DFT results

compound	space group	system	functional	remark	static relative permittivity	measured
SrZnO2	R-3m	+2% biaxial (10-10) strain at constant perpendicular cell length	GGA-PBEsol	-	7.6	-
Ca4SnPbTe6	C2/m	-	GGA-PBEsol	-	29.1	-
In6AlP7	I-4m2	-	GGA-PBEsol	doubtful	13.6	-
MgAl2SnAs4	I-42m	-	GGA-PBEsol	doubtful	13.1	-
Fr2AgBiBr2Cl4	I4/mmm	-	r2SCAN meta-GGA	-	11.2	-
Ca3AlO4F	I4/mcm	-	r2SCAN meta-GGA	-	26.7	-
CsKS	R-3m	in the CsKSe lattice	r2SCAN meta-GGA	-	7.6	-
RhClBr2	C2/m	-	r2SCAN+D3(BJ)-ATM	-	6.2	-
SrCaO2	I41/amd	-3% uniaxial strain parallel to [110]	r2SCAN+D3(BJ)-ATM	-	17.7	-
HfZrO4	Pc	(001) plane strained biaxially by +0.5%	r2SCAN meta-GGA	-	24.2	Hf0.5Zr0.5O2 (alloy): static permittivity 61 (10 nm film, 1 kHz, zero bias, oxygen-deficient (0.1 s ozone dose), mixed orthorhombic/tetragonal, small-signal capacitance)
Cs2NaIrCl6	Fm-3m	-	r2SCAN+D3(BJ)	-	5.9	-
PbCuAgGeS3Se	P1	-	GGA-PBEsol	-	23.1	-
NaSrAlH6	F-43m	-	r2SCAN meta-GGA	-	11.2	-
InAl4Sb5	R3m	-	GGA-PBEsol	doubtful	14.3	-
Mg2Zn2S3Se	Pm	-0.8% uniaxial strain parallel to [010]	r2SCAN meta-GGA	-	7.6	-
MgGa2Se2Te2	C2	(100) plane strained biaxially by +1%	GGA-PBEsol	-	11.1	-
Na2TiTeO6	R3	-	r2SCAN+D3(BJ)-ATM	-	10.2	-
RbAlTe2	C2/c	-	r2SCAN+D3(BJ)	-	8.3	-
Ba6Se3TeS2	C2/m	(001) plane strained biaxially by -2%	GGA-PBEsol	-	14.6	-
BeCdSeTe	Pmm2	-	SG4	doubtful	10.8	-
Mg2SO	Cmmm	[010], [100] shear strain component = +3.6%	r2SCAN meta-GGA	-	6.5	-
ZnHfO3	R3c	-	GGA-PBEsol	-	30.0	-
Bi2Se3	P21/m	(100) plane strained biaxially by -3%	r2SCAN meta-GGA	-	46.9	unstrained Bi2Se3 (rhombohedral tetradymite, R-3m): static permittivity 113 (in the basal plane)
cubic spinel Zn2GeO4	Fd-3m	-	r2SCAN+D3(BJ)-ATM	-	11.7	Zn2GeO4 (R-3): static permittivity 7.02 (polycrystal, infrared dispersion analysis)